Computed values

InAlPBi in P2221
functional: DFT (LDA)
remark: without LO-TO splitting
highest Γ-point phonon frequency: 370 cm⁻¹

Cs2BaH4 in I4/mmm
functional: PET-MAD-S 1.6+D3(BJ) (machine-learned potential)
remark: without LO-TO splitting
highest Γ-point phonon frequency: 1045 cm⁻¹

HgMg3S4 in No. 115
functional: rSCAN
remark: without LO-TO splitting
highest Γ-point phonon frequency: 394 cm⁻¹

B2 ZnMn in No. 221
functional: PET-OMat-S (machine-learned potential)
remark: without LO-TO splitting
highest Γ-point phonon frequency: 225 cm⁻¹

indium orthovanadate in No. 216, lattice parameters set to InTaO4 values
functional: SevenNet-0 (machine-learned potential)
remark: without LO-TO splitting
highest Γ-point phonon frequency: 839 cm⁻¹
measured: unstrained InVO4 (Cmcm): highest zone-centre phonon 918 cm⁻¹ (Raman)

Sc4InAl in No. 187
functional: PET-MAD-S 1.6 (machine-learned potential)
remark: without LO-TO splitting
highest Γ-point phonon frequency: 281 cm⁻¹

CeTeH in P63/mmc
functional: DFT-PBEsol
remark: without LO-TO splitting
highest Γ-point phonon frequency: 925 cm⁻¹

LaInSe2 in No. 4
functional: DFT-HSE06
remark: without LO-TO splitting
highest Γ-point phonon frequency: 203 cm⁻¹

YLu5WO12 in No. 1
functional: DFT-r2SCAN
remark: without LO-TO splitting
highest Γ-point phonon frequency: 805 cm⁻¹

AlB2-type zirconium boride in No. 191
functional: DFT-r2SCAN
remark: without LO-TO splitting
highest Γ-point phonon frequency: 774 cm⁻¹

La2CoNiO6 in No. 148, under +1.2% shear between [11-20] and [1-100]
functional: MACE-MPA-0 (machine-learned potential)
remark: without LO-TO splitting
highest Γ-point phonon frequency: 387 cm⁻¹

Ga4AsSb3 in No. 160
functional: DFT-r2SCAN
remark: without LO-TO splitting
highest Γ-point phonon frequency: 251 cm⁻¹